LiAlS3O6Cl4 (Pnma): theory against experiment

### Volume
| source | value | notes |
|---|---|---|
| lab | 21.41 Å³/atom | diffraction |
| r2SCAN+rVV10 | 19.7 Å³/atom | calculated |